DFT results

Formula & Symmetry & System & Theory & Remark & E$_{form}$ [eV per atom] & experiment \\
\hline
W4Se5Te3 & P3m1 & - & r²SCAN & doubtful: it includes the strain energy of another functional's geometry & -0.4 & - \\
MgSnB4 & P6/mmm & - & mBEEF & - & 0.2 & - \\
TiCu$_{2}$MgTe$_{4}$ & I$\bar{4}$, no. 82 & - & GGA-PBEsol & - & -0.3 & - \\
Ba2FeNbO6 & P4/mmm & started as P4/mmm & GGA-PBEsol & - & -2.6 & - \\
Zn$_{7}$MgS$_{4}$Se$_{4}$ & P3m1, no. 156 & - & GGA-PBEsol & - & -0.8 & - \\
C20H12Br2N4O4 & Cc & - & SevenNet-l3i5+D3(BJ) (machine-learned potential) & - & -0.2 & - \\
Cr1 La1 O3 & #74 & - & GGA-PBEsol & - & -2.9 & Cr1 La1 O3 (Pnma): formation enthalpy = -1536 kJ/mol (298.15 K, from solid-state cell emf measured at 875-1175 K) \\
Na$_{3}$PSe$_{4}$ (sodium tetraselenophosphate) & Pmn2$_{1}$, no. 31 & - & PET-OMat-S (machine-learned potential) & - & -0.7 & - \\
CoMn$_{3}$Nb$_{2}$ & R$\bar{3}$m, no. 166 & - & SCAN & doubtful: it includes the strain energy of another functional's geometry & 0.0 & - \\
FeNiHf2O6 & R3 & - & GGA-PBEsol & doubtful: two programs disagree under PBEsol & -2.4 & - \\
Ag5Cu4 & I4/mmm & - & PET-OMat-S (machine-learned potential) & - & 0.0 & - \\
SnNiCo & P$\bar{6}$2m, no. 189 & - & r²SCAN+rVV10 & - & 0.2 & - \\
Ba2Pb2Sb2O & I4/mmm & - & GGA-PBEsol & - & -1.0 & - \\
VTiSc$_{2}$O$_{6}$ & R3, no. 146 & - & r²SCAN & not the ground state & -3.4 & - \\
PbHgAg$_{2}$S$_{2}$Te$_{2}$ & C2, no. 5 & - & GGA-PBEsol & - & -0.1 & - \\
BiPbRb & P6$_{3}$mc, no. 186 & - & PET-MAD-S 1.6+D3(BJ) (machine-learned potential) & - & -0.4 & - \\
HgLi$_{2}$SiSe$_{3}$Te & P1, no. 1 & P1 chemical order, 50% hetero-pairs & GGA-PBEsol & - & -0.6 & - \\
VNiSb & P63/mmc & - & GGA-PBEsol & - & -0.1 & - \\
CoMg$_{3}$O$_{6}$ & R$\bar{3}$, no. 148 & - & GGA-PBEsol & - & -1.8 & - \\
Hf2CrAg & P4/mmm & - & MACE-MPA-0 (machine-learned potential) & - & 0.0 & - \\
Hg$_{2}$RaP$_{2}$ & P$\bar{3}$m1, no. 164 & - & r²SCAN+rVV10 & doubtful: it includes the strain energy of another functional's geometry & -0.4 & - \\
Pb$_{4}$Cd$_{2}$Se$_{3}$S$_{3}$ & P1, no. 1 & - & GGA-PBEsol & - & -0.5 & - \\
Ni$_{8}$W & I4/mmm, no. 139 & - & N12 & - & -0.1 & - \\
Ag$_{2}$SrSe$_{2}$ & C2/c, no. 15 & - & r²SCAN+SOC & doubtful: it includes the strain energy of another functional's geometry & -1.0 & - \\
SrCoCuZn & R3m & - & r²SCAN & - & 0.0 & - \\
Al$_{5}$In$_{2}$As$_{6}$Sb & R3m, no. 160 & - & vdW-DF3-opt1 & - & -0.3 & - \\
SbAlBP$_{3}$ & Imm2, no. 44 & - & r²SCAN & - & 0.0 & - \\
Mn$_{3}$V$_{3}$Ge$_{2}$ & Pmm2, no. 25 & - & r²SCAN & - & -0.1 & - \\
Sn7Si2C3 & Cm & - & MACE-MPA-0 (machine-learned potential) & - & 0.6 & - \\
PtZr$_{4}$Si$_{4}$ & C2/m, no. 12 & - & HSE & doubtful: it includes the strain energy of another functional's geometry & -1.1 & - \\
Hf2TiMo9 & Immm & - & SevenNet-l3i5 (machine-learned potential) & - & -0.1 & - \\
SnMgLi$_{2}$Se$_{4}$ & I$\bar{4}$, no. 82 & - & LDA & - & -1.0 & - \\